| Formula | Space group | System | Functional | Result | lab value |
|---|---|---|---|---|---|
| Heusler MnRu2Si | Fm-3m | +3% biaxial strain in the (001) plane | RPBE | density of states within about 0.2 eV of the Fermi level 0.580 states/eV per atom; mean Fermi velocity 2.933 10⁵ m/s; spin polarisation near the Fermi level 94.58 %; largest spin moment on one atom 2.857 μB | - |
| trigonal WMoS$_2$Se$_2$ | P3m1 | +1.2% biaxial strain in the (0001) plane | HSE06@PBE | theoretical smallest direct gap 1.973 eV | WMoS2Se2 (alloy, P63/mmc): optical gap 1.74 eV (nanostructure, UV-Vis absorbance) |